We ran PBE+D4 on ordered Al₀.₅In₀.₅Sb (P4̄m2) and found that its volume is 31.8 Å³/atom. When a neutral Ge_Si center (site 2 of 7) in Ge₅Si₇ (P3m1) (supercell of 36 atoms) is calculated with DFT-PBEsol, the mean outward shift of the defect site's first shell of neighbours is 0.040 Å and the largest shift of a host atom is 0.043 Å. When a neutral V_Al center (site 1 of 4) in ordered AlP₀.₇₅As₀.₂₅ (R3m) (supercell of 32 atoms) is calculated with DFT-PBE, the mean outward shift of the defect site's first shell of neighbours is 0.010 Å and the largest shift of a host atom is 0.334 Å. When Li₃NbTe₂S₂ (Cmm2) is calculated with HSE06@PBE, the computed band gap is 2.74 eV. When Cu2GeSe3 (Cc) is measured, the volume is 21.48 Å³/atom (293 K, diffraction). We ran PET-OMat-S (machine-learned potential) on orthorhombic copper germanium selenide (Imm2) and found that its volume is 22.3 Å³/atom. When a Mg_Ga center in ordered In₀.₅Ga₀.₅N (P3m1) (1 in every 9 substituted) is calculated with DFT-PBE, the lattice constant a is 3.402 Å, the lattice constant c is 5.575 Å, the mean distance from the doped site to its 4 nearest neighbours is 2.125 Å and the change in volume per atom is 0.475 %. When TiNiCd (P6̄2m) is calculated with DFT-PBEsol, the density of states within about 0.4 eV of the Fermi level is 0.946 states/eV per atom. We ran PET-OMAD-S (machine-learned potential) on the (100) face of NbMo (Cmmm) (film thickness 6.5 Å) and found that its surface energy is 3.14 J/m2. As measured, SrF2 (Fm-3m) has an ionisation energy of 10.96 eV (printed as work function, Fermi energy plus half the gap). We ran HSE06@PBE on the (110) face of cubic strontium fluoride (film thickness 4.1 Å) and found that its ionization energy is 8.79 eV. We ran PET-MAD-S 1.6 (machine-learned potential) on ZrSi₄GeN₈ (I4̄) and found that its formation energy is -1.02 eV/atom. We ran DFT-PBEsol on the (001) face of MnFeGaAs (P2₁) (film thickness 9.4 Å) (remark: doubtful) and found that its net magnetic moment is 0.75 μB/atom. We ran DFT (r2SCAN) on the (101) surface of KNi2Se2 (I4/mmm) (3.7 Å film) and found that its density of states within about 0.2 eV of the Fermi level is 0.804 states/eV per atom. We ran MACE-MPA-0 (machine-learned potential) on a neutral V_Cd center in ordered Cd₀.₅Hg₀.₅Te (P3m1) (supercell size: 36 atoms, reference: pure elements) and found that its formation energy is 1.37 eV. When the (101) face of tetrataenite (NiFe) (film thickness 8.1 Å) is calculated with EAM (force field), the surface energy is 1.76 J/m2. Experiment gives ZnIn2Te4 (I-4) a band gap of 1.4 eV (indirect, photoconductivity). We ran HSE06@PBE on zinc indium telluride (I4̄) and found that its computed band gap is 1.44 eV. We ran PBE0@PBE on the (100) surface of NaAuO2 (C2/m) (8.9 Å film) and found that its electron affinity is 3.83 eV. We ran hybrid DFT (HSE06) on the (110) face of chalcopyrite copper gallium diselenide (film thickness 6.0 Å) and found that its ionization energy is 6.06 eV. We ran DFT-PBEsol on the (001) face of orthorhombic TiNiSi (film thickness 10.5 Å) and found that its work function is 3.67 eV. As measured, AgBr (Fm-3m) has an electron affinity of 3.5 eV. When the (112̄0) face of wurtzite silver bromide (P6₃mc) (film thickness 8.7 Å) is calculated with DFT (LDA), the electron affinity is 5.00 eV. We ran DFT-PBEsol on an O_C center in Zr₂TaC (P6₃/mmc) (x_O = 12.5%) and found that its density of states within about 0.4 eV of the Fermi level is 0.815 states/eV per atom. When HgZn3Te3Se (Cm) is calculated with PET-MAD-S 1.6 (machine-learned potential), the formation energy is -0.52 eV/atom. When the (110) surface of Na2LiGaAs2 (Cmce) (9.2 Å film) is calculated with PBE0@PBE, the electron affinity is 2.84 eV. We ran DFT-PBEsol on HfTiSn₂S₈ (C2/m) and found that its density is 4.532 g/cm³, its mean distance to the nearest neighbour is 2.484 Å, its lattice constant a is 12.31 Å, its lattice constant b is 7.287 Å, its lattice constant c is 7.040 Å and its β of the conventional cell is 123.3 °. When a film with its surfaces parallel to the (110) planes of indium nitride (approx. thickness 11 Å, Ga instead of the outermost In) is calculated with DFT-PBEsol, the ionization energy is 5.57 eV.